Simulation summary

Within EV93, rhombohedral InCs3F4 in #160 is found to have an electron effective mass of 0.71 m₀. tetragonal SnCo2Zr2 in #127 ([001] axis strained uniaxially by +1.5%) was studied in r²SCAN, where its mean transverse normal strain equals -0.542 %. Within GGA-PBEsol, monoclinic RhCe2Ge in #11 is found to have a ρ of 8.512 g/cm^3, a mean nearest-neighbor separation of 2.769 Å, a unit cell dimension a of 5.844 Å, a unit cell dimension b of 4.017 Å, a c-axis length of 7.999 Å and a conventional unit-cell parameter β of 108.7 deg. When Mg2SiO4 (forsterite, olivine, Pnma) is measured, the band gap is 8.8 eV (approximate). wadsleyite (Mg2SiO4) in Imma was studied in EV93, where its calculated Eg^dir equals 5.305 eV. Within HSE06+D3(BJ), triclinic C14H4Br6N4 in #2 is found to have a V/N of 15.1 Å3/atom. Ru7Ni in Fm-3m was studied in GGA-PBEsol, where its lowest zone-centre optic mode frequency (negative when imaginary) equals 101.1 cm^-1. Within r²SCAN, orthorhombic Cu5Ag6Co in #71 is found to have a density of states within about 0.4 eV of the Fermi energy of 0.294 states/eV per atom, a spin polarisation in the vicinity of the Fermi level of -9.47 % and a largest atomic spin magnetic moment of 2.010 μ_B. Within SCAN+rVV10, triclinic C7H9NO2S in #1 (remark: doubtful) is found to have an electron effective mass of 1.80 m₀. Within vdW-DF-cx, K2NiF4-type Ca2GeO4 is found to have a calculated band-gap energy of 2.76 eV. Within SevenNet-0 (machine-learned potential), NbPtAg3Pd in C2/m is found to have an E_form of -0.14 eV/atom. Within r²SCAN, monoclinic Cu3Ag in #12 ((001)-plane biaxial strain: -1.2%) is found to have a longest Ag–neighbour distance in the first coordination sphere of 2.673 Å and a (001) out-of-plane strain of 1.830 %. trigonal GaAlNp in #156 was studied in GGA-PBEsol, where its density of states within about 0.4 eV of the Fermi energy equals 1.574 states/eV per atom, its spin polarisation in the vicinity of the Fermi level equals 39.45 %, its largest atomic spin magnetic moment equals 3.186 μ_B and its relative energy vs. the P6/mmm ordering with 20% heteroatomic pairs equals -2.453 meV per atom. monoclinic Sn2Cd2MgO5 in #8 was studied in HSE, where its calculated band-gap energy equals 1.53 eV. Within LDA, tetragonal PbBaCl4 in #123 is found to have an E_form of -2.31 eV/atom. monoclinic AgLa2Sb2O in #12 was studied in GGA-PBEsol, where its density of states within about 0.4 eV of the Fermi energy equals 0.174 states/eV per atom. tetragonal AlZn2NaSe4 in #121 was studied in SG4, where its bulk elastic modulus equals 50 GPa. tetragonal NbPO5 in #129 was studied in DSH, where its calculated band-gap energy equals 6.40 eV. Within HSE, trigonal Ga2B4N5As in #156 (remark: doubtful: it includes the strain energy of another functional's geometry) is found to have an E_form of 0.14 eV/atom. Within GGA-PBEsol, NbCrMo2C2N2 in P-3m1 is found to have a V/N of 9.8 Å3/atom. orthorhombic Cd4CoIrBa2 in #38 was studied in GGA-PBEsol, where its density of states within about 0.2 eV of the Fermi energy equals 0.785 states/eV per atom, its spin polarisation in the vicinity of the Fermi level equals -29.30 % and its largest atomic spin magnetic moment equals 0.970 μ_B. Within GGA-PBEsol, trigonal CuNiCo in #156 is found to have an element-resolved orbital moment for the most magnetic element of 0.068 μ_B. triclinic Sn6H16O4P2 in #2 ((100)-plane biaxial strain: +0.75%) was studied in rVV10 (remark: doubtful: it relaxed to a cell whose proportions differ from the given one's by over 8%), where its V/N equals 15.2 Å3/atom. Within PBEsol+U, monoclinic V2AuScO7 in #5 is found to have an electron effective mass of 1.72 m₀. cubic AlMg3Pd4 in #229 was studied in EAM (force field), where its V/N equals 17.4 Å3/atom. Within GGA-PBEsol, monoclinic Sn2SrRb2S4 in #12 ((001)-plane biaxial strain: +1%) is found to have a calculated Eg^dir of 0.957 eV. tetragonal ZnPt3Sc4 in #123 was studied in r²SCAN, where its density of states within about 0.2 eV of the Fermi energy equals 0.471 states/eV per atom. tetragonal Rh2IrSc in #123 was studied in LDA, where its density of states within about 0.2 eV of the Fermi energy equals 0.925 states/eV per atom and its avg. Fermi velocity vF equals 4.148 10⁵ m/s. Measurements on Ar (Fm-3m) find a band gap of 14.16 eV (limit of the j=3/2 exciton series). bcc Ar in Im-3m was studied in HSEsol, where its calculated band-gap energy equals 10.14 eV. Within r²SCAN, rhombohedral Ag2Co3Nb2 in #160 is found to have a density of states within about 0.2 eV of the Fermi energy of 0.791 states/eV per atom, a spin polarisation in the vicinity of the Fermi level of -26.26 % and a largest atomic spin magnetic moment of 2.048 μ_B. Mn5V3 in Cmmm was studied in r²SCAN (remark: doubtful), where its ρ equals 6.330 g/cm^3, its mean nearest-neighbor separation equals 2.604 Å, its unit cell dimension a equals 6.167 Å, its unit cell dimension b equals 8.530 Å, its c-axis length equals 4.264 Å and its average distance from the Mn site to its first coordination shell equals 2.730 Å. Nb7Pb in I4/mmm was studied in TASK, where its reflectivity R(λ = 589 nm) equals 61.84 %, its n(589 nm) equals 2.893, its extinction coefficient k at 589 nm equals 3.895, its n(193 nm) equals 1.237 and its extinction coefficient k at 193 nm equals 2.881. Within r²SCAN, cubic CdPo in #216 is found to have a bulk elastic modulus of 35 GPa.